First-principles data

[HSE06] AgBeAlTe3 (Cc): net magnetic moment = 0.00 μB/atom
[r2SCANh] LiMgP (P42/mmc): net magnetic moment = 0.00 μB/atom
[r2SCAN+U+rVV10] Mn₃W₂Br₁₂ (No. 10): volume = 27.9 Å³/atom
[r2SCAN+rVV10] ScPtP (No. 216): formation energy = -1.22 eV/atom
[r2SCAN] LaCuO₂ (No. 205): net magnetic moment = 0.00 μB/atom
[r2SCAN] NaCaSiO₃(OH) (No. 4): calculated band gap = 5.24 eV
[r2SCAN] V₂CO (No. 166): bulk modulus = 246 GPa
[HSE06] lithium borocarbide (LiBC) (No. 194): calculated least direct gap = 1.95 eV, density = 2.19 g/cm³, energy above competing phases = -100 meV/atom
[HSE06] CsNi(SeH)Se (P21/m): calculated least direct gap = 2.04 eV
[HSE06] demartinite (potassium silicofluoride): net magnetic moment = 0.00 μB/atom
[r2SCAN] Na₅Li (No. 189): density = 0.97 g/cm³, cohesive energy = 1.14 eV/atom, states at Fermi level = 0.46 per eV per atom
[DD-r2SCANH with spin-orbit coupling] PTeO4F (P4/n): excess of the least direct gap over the band gap by DD-r2SCANH = 0.04 eV
[r2SCAN] La₃Pt₄Ge₄ (No. 44): calculated band gap = 0.00 eV
[r2SCAN+U] Sr₂HoWO₆ (No. 12): volume = 13.9 Å³/atom
[r2SCAN+U] CsBaCrF₆ (No. 186) (remark: the magnetic order is undecided): largest atomic moment = 2.39 μB, magnetisation = 0.24 T, lead of parallel spins over the best other order = 0.0 meV per magnetic atom
[PBE] L-antimony(III) oxyfluoride: volume = 18.5 Å³/atom; vs measured: volume 16.62 Å³/atom (diffraction)